{"compound": "actinium bismuth telluride AcBiTe", "space_group": "P2₁/m", "method": "r²SCAN+rVV10", "formation energy [eV per atom]": -1.5}
{"compound": "calcium lanthanum beryllium silicide CaLaBe₂Si₂", "space_group": "P-3m1", "method": "GGA-PBEsol", "formation energy [eV per atom]": -0.5}
{"compound": "trirutile-type lithium hexafluorotitanate", "method": "r²SCAN", "formation energy [eV per atom]": -3.5}
{"compound": "NaAlO₂ (sodium metaaluminate)", "space_group": "I-42d", "method": "HSE06", "calculated least direct gap [eV]": 6.07}
{"compound": "intermetallic Sr₃Ir₄Ga₄", "space_group": "I-43m", "method": "GGA-PBEsol", "density [g/cm³]": 9.49, "states at Fermi level [per eV per atom]": 0.56}
{"compound": "CsPbI3", "space_group": "P63/mmc", "method": "r²SCAN+rVV10", "formation energy [eV per atom]": -1.2, "lab value": "CsPbI3 (Pnma): formation enthalpy = -538.9 kJ/mol (solution calorimetry in DMSO)"}
{"compound": "tin chloride SnCl₃", "space_group": "P312", "method": "r²SCAN", "volume [Å³ per atom]": 33}
{"compound": "yttrium magnesium germanide Y₂MgGe₂", "space_group": "P4/mbm", "method": "r²SCAN", "formation energy [eV per atom]": -0.9}
{"compound": "sodium magnesium tin telluride Na₂MgSnTe₄", "space_group": "I-4", "method": "HSE06", "calculated least direct gap [eV]": 2.16, "calculated band gap with spin-orbit coupling [eV]": 1.79}
{"compound": "CuMg₂I₂Br₃", "space_group": "P2₁/m", "method": "r²SCAN+rVV10", "holes' distance to the next band at their edge [eV]": 0.54, "electrons' least distance to the next band, among the states near their edge [eV]": 0.68, "holes' least distance to the next band, among the states near their edge [eV]": 0.46, "hole mass in the lightest direction within the layers [mₑ]": 0.40, "ratio of the heaviest to the lightest hole mass within the layers": 124.9}
{"compound": "cesium lanthanum fluoride CsLaF₄", "space_group": "P4/mmm", "method": "r²SCAN", "magnetic moment [μB per atom]": 0.0}
{"compound": "Sr2Pt2Be", "space_group": "Immm", "method": "GGA-PBEsol", "phonon-limited resistivity at 300 K [μΩ cm]": 15}